Experiment gives CdS (F-43m) a volume of 24.81 Å³/atom (diffraction). When B1 cadmium sulphide is calculated with r²SCAN, the volume is 20.3 Å³/atom.